Q: What does r2SCAN+U give for monoclinic CaCuV2O7 (space group P2/c, monoclinic)?
A: The bulk modulus B0 is 81 GPa.

Q: What does r2SCAN+U give for U3O7F (space group Amm2)?
A: The bulk modulus B0 is 174 GPa.

Task: estimate the r2SCAN meta-GGA result for trigonal Zr2TiC3 (space group P-3m1, trigonal).
Answer: bulk modulus B0 237 GPa

Task: estimate the r2SCAN+rVV10 result for orthorhombic Cu2SnTeS2 (space group Cmc21, orthorhombic).
Answer: bulk modulus B0 68 GPa

Task: estimate the r2SCAN+rVV10 result for Ba2Rh2Sn (space group C2/c).
Answer: bulk modulus B0 61 GPa

Q: What does r2SCAN meta-GGA give for orthorhombic LaLuO3 (space group Pnma, orthorhombic)?
A: The bulk modulus B0 is 155 GPa.

Task: estimate the r2SCAN meta-GGA result for quartz-type BAsO4.
Answer: bulk modulus B0 87 GPa
When BAsO4 (I-4) is measured, the bulk modulus is 49 GPa (powder, high-pressure X-ray diffraction).

Task: estimate the r2SCAN meta-GGA result for trigonal CaPtTeO6 (space group P312, trigonal).
Answer: bulk modulus B0 115 GPa

Task: estimate the r2SCAN meta-GGA result for orthorhombic RbCu2VS4 (space group Ama2, orthorhombic).
Answer: bulk modulus B0 25 GPa

Q: What does r2SCAN meta-GGA give for tetragonal ThRu2Si2 (space group I4/mmm, tetragonal)?
A: The bulk modulus B0 is 175 GPa.

Q: What does r2SCAN meta-GGA give for cubic In3S4 (space group Fd-3m, cubic)?
A: The bulk modulus B0 is 61 GPa.

Task: estimate the r2SCAN meta-GGA result for rhombohedral Ca3WO6 (space group R-3, rhombohedral).
Answer: bulk modulus B0 118 GPa